Simulation summary

Experimentally, NaAlSi (P4/nmm) has a = 4.119, c = 7.362 Å (polycrystal). We ran PBEsol on sodium aluminum silicide (NaAlSi) (P4/nmm, no. 129) and found that its a is 4.106 Å, its lattice constant c is 7.300 Å, its calculated density is 2.106 g cm⁻³ and its mean NN distance is 2.744 Å.
When tantalum niobium sulfide (TaNbS₅) (P1, no. 1) is calculated with PBEsol, the calculated minimum direct energy gap is 0.473 eV.